AlMg3Rh4 (P4/mmm), Rh hopping between interstitial positions, path: the easiest by r2SCAN on a learned potential's paths => migration barrier 0.09 eV
As4Ga4SZn (R3m), Si atom occupying a Ga lattice site (Si_Ga), Wyckoff site 3a, (x, y, z) = (0, 0, 0.6), atomic chemical potentials minimizing the defect formation energy by r2SCAN with HSE06 band edges => formation energy ΔE_f with the Fermi level at the center of the bandgap 0.14 eV
Rb2Mn(SO4)2·6H2O (P21/c), (010) surface, ending in O over H, from the bulk band edges by HSE06 hybrid DFT => ionization potential (IP) 6.30 eV
BrFeO5Te2 (P21/c) by r2SCAN+U+rVV10 => magnetic moment per atom 0.00 μB/atom
Cd2TeSe (P-4m2), (112) surface, ending in Cd over CdTeSe, from the bulk band edges by HSE06 hybrid DFT => electron affinity 4.55 eV
Ge3O4 (P42/mbc), (1 0 0) facet, Ge (out of GeO2) termination above 2 O (out of GeO2) and Ge, from the bulk band edges by HSE06 hybrid DFT => electron affinity 2.06 eV
chalcopyrite copper gallium telluride, (1 1 0) facet, CuGaTe2 termination above CuGaTe2, from the bulk band edges by r2SCAN+rVV10 => ionization potential (IP) 4.76 eV
AgAlTeSe (I212121), (110) surface, ending in Se over AgAl, from the bulk band edges by r2SCAN+rVV10 => ionization potential (IP) 5.77 eV
As4CdIn4Se (R3m), Cd–In antisite pair, charge: 0 by r2SCAN+rVV10 => total energy change on exchanging the positions of two nearby atoms 0.24 eV
InSe (indium monoselenide) (Pnnm), (1 1 0) facet, Se termination above Se and In, from the bulk band edges by r2SCAN+rVV10 => electron affinity 4.73 eV; vs experimental value: InSe (layered, R3m): electron affinity 4.45 eV (few layers)
Eu(SH)Br (P63mc) by r2SCAN+rVV10 => layer exfoliation energy 15.1 meV/Å², E_exf per atom 68 meV atom⁻¹, rigid-layer exfoliation energy 19.7 meV/Å², vacuum level difference between the two sides of the monolayer 1.64 eV
CuPt-ordered Ga0.5Al0.5As, As-site vacancy (V_As), Wyckoff site 3a, (x, y, z) = (0, 0, 0.62), atomic chemical potentials minimizing the defect formation energy by r2SCAN with HSE06 band edges (remark: further charges may be stable) => energy of formation for net charge +3 with the electron chemical potential at the VBM 1.90 eV, energy of formation for net charge +2 with the electron chemical potential at the VBM 2.17 eV, energy of formation for net charge +1 with the electron chemical potential at the VBM 2.23 eV, energy of formation for net charge 0 with the electron chemical potential at the VBM 3.05 eV, energy of formation for net charge -1 with the electron chemical potential at the VBM 3.79 eV, energy of formation for net charge -2 with the electron chemical potential at the VBM 5.30 eV